{"compound": "monoclinic Ga3 Gd1 O6", "space_group": "Cm, No. 8", "system": "biaxially strained by +1.2% in the (001) plane", "method": "GGA-PBE", "longest O bond length in the first coordination shell [angstrom]": 2.326, "strain component in the direction normal to (001) [%]": -0.685}
{"compound": "SrHfS3", "space_group": "Pm-3m", "method": "GW (G₀W₀@PBE)", "computed smallest direct gap [eV]": 1.973}
{"compound": "rhombohedral Cd1 Pb1 S2", "space_group": "R3m, No. 160", "method": "SCAN", "average volume per atom [Å^3/atom]": 30}
{"compound": "orthorhombic Ge2 N2 O1", "space_group": "Cmc21, No. 36", "method": "GGA-PBEsol", "hole effective mass m_h* harmonically averaged over directions [m0]": 1.552}
{"compound": "TiTaO4", "space_group": "P-421m", "system": "-1.5% biaxial strain in the (001) plane", "method": "LDA", "electronic DOS in a window of about ±0.4 eV centered on the Fermi energy [states/eV per atom]": 0.532, "spin polarisation in the vicinity of the Fermi level [%]": 48.19, "highest spin magnetic moment among all atomic sites [μB]": 0.689}
{"compound": "orthorhombic C1 Hf2 Si1", "space_group": "Pmmn, No. 59", "system": "at 6 gigapascals", "method": "r²SCAN", "electronic DOS in a window of about ±0.2 eV centered on the Fermi energy [states/eV per atom]": 0.206}
{"compound": "tetragonal Bi1 Li1 Mg14 O16", "space_group": "P4/mmm, No. 123", "system": "biaxially strained by -1% in the (001) plane", "method": "GGA-PBEsol", "average volume per atom [Å^3/atom]": 10}
{"compound": "B2 ScRu", "space_group": "Pm-3m", "system": "+3% biaxial strain in the (111) plane", "method": "GGA-PBE", "electronic DOS in a window of about ±0.2 eV centered on the Fermi energy [states/eV per atom]": 0.969, "average band velocity magnitude at E_F [10⁵ m/s]": 4.823, "strain energy E_s [meV/atom]": 17.38, "⟨σ_∥⟩ (tension positive) [GPa]": 5.370}
{"compound": "monoclinic Co2 Ge8 Ni3 Pd3", "space_group": "Pm, No. 6", "system": "biaxially strained by -0.8% in the (100) plane", "method": "GGA-PBE", "average volume per atom [Å^3/atom]": 15}
{"compound": "SnS", "system": "sheet, on the lattice of SnSe", "method": "GGA-PBE", "CBM depth below vacuum [eV]": 3.4}
{"compound": "Se1 Te1 Ti1", "system": "two-dimensional (2D) nanosheet", "method": "r²SCAN+D3(BJ)-ATM", "remark": "doubtful: differences from other cells or methods may come from unequal k-meshes, smearings or other settings", "average in-plane Young's modulus Y_2D [N/m]": 54.25}
{"compound": "YNi2Si2", "space_group": "I4/mmm", "method": "PET-OMat-S (machine-learned potential)", "ΔH_f [eV per atom]": -0.9}
{"compound": "trigonal Al1 Ge1 H1 Pb1", "space_group": "P3m1, No. 156", "method": "RPBE", "average volume per atom [Å^3/atom]": 20}
{"compound": "tetragonal Ca1 La2 Se4", "space_group": "I-42d, No. 122", "method": "GGA-PBEsol", "m_e* [m0]": 0.50}
{"compound": "triclinic Re1 S1 Se1", "space_group": "P-1, No. 2", "system": "biaxially strained by +2% in the (001) plane, cell otherwise fixed", "method": "PBE+D3(BJ)", "m_e* [m0]": 0.71}
{"compound": "cubic SrTiO3", "space_group": "Pm-3m", "system": "on the lattice of CaTiO3", "method": "PET-OMat-S (machine-learned potential)", "aggregate compressional wave velocity V_P [km/s]": 8.339, "v_t (polycrystal) [km/s]": 4.805, "θ_D from elastic constants [K]": 698.6, "experiment": "SrTiO3 (Pm-3m): Debye temperature 433 K (oxygen-deficient, n-type); SrTiO3 (perovskite, Pm-3m): longitudinal speed of sound 8.03 km/s (isotropic aggregate value); unstrained SrTiO3 (perovskite, cubic, Pm-3m): transverse speed of sound 4.778 km/s (298 K, Hill average of single-crystal constants, ultrasonic pulse)"}
{"compound": "trigonal nickel(II) chloride", "space_group": "P-3m1, No. 164", "method": "LDA", "net magnetization [μB/atom]": 0.7}
{"compound": "tetragonal cupric oxide", "space_group": "P42/mmc, No. 131", "system": "biaxially strained by +1.5% in the (001) plane", "method": "LDA", "lowest zone-centre optic mode frequency (negative when imaginary) [cm^-1]": 183.8}
{"compound": "orthorhombic B4 Re1 Th1", "space_group": "Cmmm, No. 65", "method": "MACE-MPA-0 (machine-learned potential)", "average volume per atom [Å^3/atom]": 11}
{"compound": "monoclinic N3 Ru2 Ta4", "space_group": "C2/m, No. 12", "system": "biaxially strained by -0.75% in the (001) plane", "method": "r²SCAN", "computed band gap [eV]": 0.0}
{"compound": "trigonal Al1 Ga3 N4", "space_group": "P3m1, No. 156", "method": "GGA-PBE", "computed smallest direct gap [eV]": 2.349, "experiment": "Al1 Ga3 N4 (alloy, P63mc): band gap 3.95 eV (film, 106 nm, 300 K, spectroscopic ellipsometry)"}
{"compound": "tetragonal I1 O2 P1 Th2", "space_group": "P4mm, No. 99", "method": "GGA-PBEsol", "remark": "without LO-TO splitting", "ω_max(Γ) [cm^-1]": 485}
{"compound": "S1 Se3 W2", "system": "two-dimensional (2D) nanosheet", "method": "optB88-vdW", "lowest zone-centre optic mode frequency (negative when imaginary) [cm^-1]": 101.5}
{"compound": "orthorhombic Fe1 Mn1 Ni1", "space_group": "Imm2, No. 44", "system": "biaxially strained by +1.2% in the (001) plane", "method": "GGA-PBEsol", "remark": "doubtful", "unit cell dimension a [angstrom]": 2.440, "lattice parameter b [angstrom]": 3.503, "c lattice constant [angstrom]": 7.224, "calculated density [g/cc]": 9.116, "mean distance to the closest neighbouring atom [angstrom]": 2.388, "minimum first-shell distance around Mn [angstrom]": 2.384}
{"compound": "orthorhombic Ge2 O6 Sn1", "space_group": "C222, No. 21", "method": "GGA-PBE", "remark": "doubtful", "mean distance to the closest neighbouring atom [angstrom]": 1.773, "mean distance d_avg of the 4 nearest atoms from the Ge site [angstrom]": 1.751}
{"compound": "Ba2HfPbO6", "space_group": "P4/mmm", "method": "PET-MAD-S 1.6 (machine-learned potential)", "isotropic shear modulus μ (Hill approximation) [GPa]": 88.54, "isotropic Young's modulus in the Voigt–Reuss–Hill (VRH) scheme [GPa]": 219.2, "stiffness matrix element C11 [GPa]": 285.1, "stiffness matrix element C12 [GPa]": 68.43, "stiffness matrix element C13 [GPa]": 69.58, "stiffness matrix element C33 [GPa]": 270.2}
{"compound": "ZrNbGe2Si2", "space_group": "C2", "method": "r²SCAN", "electronic DOS in a window of about ±0.2 eV centered on the Fermi energy [states/eV per atom]": 0.234}
{"compound": "hexagonal H1 I1 Ni1", "space_group": "P63/mmc, No. 194", "system": "constrained to the VHI lattice", "method": "GGA-PBE", "remark": "doubtful", "electronic DOS in a window of about ±0.2 eV centered on the Fermi energy [states/eV per atom]": 0.746}
{"compound": "GaAlO3", "space_group": "R-3", "system": "+1.5% biaxial strain in the (0001) plane, other dimensions held", "method": "GGA-PBE", "remark": "doubtful", "strain energy E_s [meV/atom]": 6.592}
{"compound": "orthorhombic Al3 N2 P1", "space_group": "Cmc21, No. 36", "system": "uniaxial strain ∥ [001]: -4.5%", "method": "GGA-PBE", "m_e* [m0]": 0.37}
{"compound": "hexagonal S4 Sn1 W1", "space_group": "P-6m2, No. 187", "method": "SevenNet-l3i5 (machine-learned potential)", "remark": "doubtful: it includes the strain energy of another functional's geometry", "ΔH_f [eV per atom]": -0.4}
{"compound": "trigonal Ga1 In1 N2", "space_group": "P3m1, No. 156", "method": "GGA-PBEsol", "m_e* [m0]": 0.05}